Simulation summary

Calculations on Y2Cl2IBr3 [P1] with rVV10 (remark: doubtful) yield a mh* (harmonic average over directions) of 1.518 m_e.
Calculations on CaYPt2 intermetallic [Amm2] with BLYP yield a formation energy per atom of -1.33 eV per atom.
With PET-OMAD-S (machine-learned potential), we obtain for niobium(II) oxide (NbO) [Pm-3m] (at a pressure of 2.5 GPa) an average volume per atom of 12.2 Å³ per atom. In the lab, NbO (Pm-3m) at ambient pressure shows a volume of 12.44 Å³/atom (diffraction).
With r2SCAN+D3(BJ)-ATM, we obtain for strontium calcium arsenide (SrCa2As2) [P-3m1] ((0001) plane strained biaxially by +1.2%) (remark: without LO-TO splitting) a highest phonon wavenumber at q = 0 (without LO–TO splitting) of 216 cm-1.
With GGA-PBEsol, we obtain for titanium aluminum silicide (TiAl2Si2) [P-3m1] a bulk elastic modulus of 99 GPa.
With r²SCAN, we obtain for SrRu2S4O2 [C2] ((001) plane strained biaxially by +1%) a maximum first-shell Sr–neighbour separation r_max of 2.483 Å and a lattice strain Δd/d0 of the (001) planes of -1.231 %.
Calculations on francium yttrium selenide (FrYSe2) [R-3m] (-0.8% uniaxial deformation along [11-20]) with r2SCAN+SOC yield a calculated lowest direct band-gap energy E_dir of 2.481 eV.
Calculations on titanium tungsten germanide (TiWGe) [P-62m] with revTPSS (remark: doubtful: it includes the strain energy of another functional's geometry) yield a formation energy per atom of -0.36 eV per atom.
Calculations on barium lanthanum zinc telluride (BaLa2ZnTe5) [I4/mcm] with r2SCAN+D4 yield a formation energy per atom of -1.61 eV per atom.
Calculations on tetragonal bismuth(III) oxychloride with r2SCAN+D3(BJ) yield a calculated band gap Eg of 3.02 eV. Measurements on BiOCl (P4/nmm) find an optical gap of 3.36 eV (at an unstated temperature, by diffuse reflectance, on a powder of 21 nm crystallites).
With HSE06, we obtain for cesium rubidium lithium arsenide (CsRbLi4As2) [Pmm2] a formation energy per atom of -0.66 eV per atom.
Calculations on ScWO4 [Cmmm] with r²SCAN (remark: without LO-TO splitting) yield a highest phonon wavenumber at q = 0 (without LO–TO splitting) of 838 cm-1.
With r²SCAN, we obtain for CsKWO2F4 [Cm] a calculated band gap Eg of 3.29 eV.
Calculations on Na2H4O2BrI [Pmm2] with r²SCAN (remark: doubtful: two programs disagree under PBEsol) yield an ε(0) of 5.2.
Calculations on tetragonal bismuth(III) oxybromide [P4/nmm] with r2SCAN+D3(BJ) yield a length of lattice vector a of 3.918 Å, a c of 8.202 Å, a crystal density of 8.043 g/cm^3, a mean NN distance of 2.607 Å and a mean separation ⟨d⟩ between bismuth and its 4 closest neighbors of 2.321 Å. When BiOBr (P4/nmm) is measured, a = 3.92, c = 8.09 Å (PbFCl type) and the density is 8.082 g/cm³ (tetragonal, 288 K).
Calculations on Mg3CdSe4 [R-3m] with LDA yield a calculated lowest direct band-gap energy E_dir of 1.144 eV.